Computed values

β-SnS (space group Cmcm), +2.4% uniaxial strain along [001], other dimensions held | rev-vdW-DF2 | harmonic mean of the directional hole effective masses: 0.134 m_e | ΔE vs. the undeformed cell: 3.420 meV atom⁻¹ | uniaxial stress (tension positive): 1.945 GPa; vs experimental value: unstrained SnS (orthorhombic, Pnma): hole mass 0.95 m_e (density-of-states)
rhombohedral YIn3N4 (space group R-3m) | DFT-PBE | cell volume per atom: 13.5 Å³ per atom
Ba2TiRuO6 (space group P4/mmm), on the lattice of Sr2TiRuO6 | DFT-PBEsol | theoretical bandgap: 0.00 eV
orthorhombic SnPbZrNbO6 (space group Imm2), uniaxial [100] strain of +3% | DFT-PBEsol | theoretical bandgap: 0.00 eV
cubic PbTiO3, Pmmm initial structure | DFT-PBE (remark: without LO-TO splitting) | highest phonon wavenumber at q = 0 (without LO–TO splitting): 462 1/cm; vs experimental value: PbTiO3 (tetragonal perovskite, P4mm): highest zone-centre phonon 626.8 cm⁻¹ (ceramic, 300 K, unpolarised Raman)
tetragonal Na6AsPSe8 (space group P-4), under biaxial strain of +0.75% in the (001) plane | DFT-PBE | theoretical min. direct gap: 0.742 eV
trigonal Sr2GeMnO6 (space group P-3m1), at 4.5 GPa | DFT-PBEsol (remark: not the ground state) | theoretical bandgap: 1.24 eV
2H-Si0.5Ge0.5, uniaxial [1-100] strain of +1% | DFT (r2SCAN) | lowest optical-branch frequency at the BZ center (negative for an imaginary mode): 76.66 1/cm
tetragonal PbZnTe2 (space group P-4m2) | rSCAN | theoretical bandgap: 0.56 eV
orthorhombic W2CrMoO12 (space group Imm2) | DFT-PBEsol | a-axis length: 7.359 Å | lattice parameter b: 7.385 Å | c: 8.030 Å | theoretical density: 5.385 g/cc | ⟨d_NN⟩: 1.770 Å | min. Mo–1NN distance: 1.734 Å
orthorhombic BC2N (space group P2221), at 4 GPa | PET-MAD-S 1.6+D3(BJ) (machine-learned potential) | cell volume per atom: 5.7 Å³ per atom
rhombohedral CsLiTaNbO6 (space group R3m) | revPBE | ΔH_f: -2.25 eV per atom
cubic NiCu7 (space group Fm-3m), under biaxial strain of +1% in the (001) plane | PET-OMat-S (machine-learned potential) | cell volume per atom: 11.7 Å³ per atom
monoclinic Cs2LaYZn2Te6 (space group C2/m), uniaxial [001] strain of +2% | hybrid DFT (HSE06) | theoretical min. direct gap: 2.291 eV
monoclinic MgMnSe2 (space group Cm), (001) biaxial strain, ε_∥ = +1.5%, ε_⊥ = 0 | DFT-PBE | ⟨d_NN⟩: 2.586 Å | min. Se–1NN distance: 2.563 Å | maximum first-shell bond length around selenium: 2.635 Å
monoclinic Ti2PdCoSi4 (space group Pm), at 3 GPa | DFT-PBEsol | a-axis length: 4.688 Å | lattice parameter b: 3.689 Å | c: 6.196 Å | theoretical density: 5.794 g/cc | ⟨d_NN⟩: 2.384 Å | average distance from the Co site to its 7 nearest neighbors: 2.429 Å